Simulation summary

Crystal & Symmetry & Case & Method & Result & experimental value \\
\hline
gray antimony (Sb) & - & at 1 GPa & DFT-PBEsol & melting temperature T$_m$ 760.0 K & Sb (R-3m) at ambient pressure: melting point = 630.74 °C (freezing point) \\
Cl$_6$Rb$_2$W & Fm$\bar{3}$m, #225 & - & DFT-PBE & volume per atom 29.5 Å³/atom & volume = 27.42 Å³/atom (293 K, diffraction) \\
1T-PtSe2 & P-3m1 & - & PBE+D3(BJ) & min. optical phonon freq. at Γ (imag. as negative) 158.6 cm^-1 & - \\
2H-Si$_{0.5}$Ge$_{0.5}$ & - & - & r2SCAN+rVV10 & volume per atom 21.1 Å³/atom & - \\
ordered Ge$_{0.75}$Si$_{0.25}$ & P$\bar{6}$m2, #187 & -2% uniaxial strain along [0001] & PET-OMAD-S (machine-learned potential) & elastic strain energy 3.745 meV/atom; σ (uniaxial, tension positive) -2.795 GPa & - \\
Si$_4$TaTi & C2/m, #12 & -0.5% biaxial strain in the (001) plane & MACE-MPA-0 (machine-learned potential) & volume per atom 14.4 Å³/atom & - \\
hafnium diselenide (HfSe$_2$) & - & nanosheet & DFT (r2SCAN) & theoretical band-gap energy 1.03 eV & - \\
O$_6$SnSr$_2$Zr & P4/mmm, #123 & - & DFT-PBE & ΔH$_f$ -2.67 eV atom⁻¹ & - \\